Simulation summary

KCuPu2S4 (Cmcm) was studied in HSE06, where its calculated band gap equals 1.45 eV.
Within HSE06, SrGe2F6 (C2/c) is found to have a calculated min. direct gap of 5.42 eV and a calculated electronic band gap Eg with SOC included of 5.34 eV.
Within r2SCAN, CsMn(SCN)3 (P21/c) is found to have a volume per atom of 22.6 Å^3/atom. Measurements on it find a volume of 22.14 Å³/atom (300 K, diffraction).
Dy3Sc2S7 (C2/m) was studied in r2SCAN, where its Vzz at the Sc nucleus equals -0.49 ×10²¹ V/m², its EFG asymmetry parameter η at the Sc site equals 0.02, its absolute value of the nuclear quadrupole coupling constant of scandium equals 2.63 MHz and its highest ν_NQR(Sc) equals 0.563 MHz.